crystal, symmetry, case, method, V/N [Å^3/atom], observed
monoclinic TaGeSi, #15, -, PET-OMat-S (machine-learned potential), 15.6, -
VFeCoSi, F-43m, -, r²SCAN, 11.2, -
Sr2ScAuO6, Fm-3m, -, MACE-MPA-0 (machine-learned potential), 13.4, -
orthorhombic CaInI3, #63, -, MACE-MPA-0 (machine-learned potential), 41.3, -
monoclinic ordered InP0.4As0.4Sb0.2, #8, -, GGA-PBEsol, 28.2, -
tetragonal YAuInAl4, #123, -, GGA-PBEsol, 19.6, -
SnGeSeTe, R3m, at 0.5 GPa, PET-OMat-S (machine-learned potential), 28.0, -
orthorhombic KAgSe, #63, -, PET-OMat-S (machine-learned potential), 31.1, KAgSe (P4/nmm): volume 25.84 Å³/atom (diffraction)
cubic ordered Mg0.25Zn0.75O, #215, "ε_[001] = -1.5%, uniaxial", MACE-MPA-0 (machine-learned potential), 12.3, -
triclinic Y4Sc2WO12, #1, -, vdW-DF2, 13.7, -
tetragonal Sn4PbSe5, #87, -, GGA-PBEsol, 26.7, -
linzhiite (FeSi2), -, -, HSE, 12.0, volume 12.47 Å³/atom (diffraction)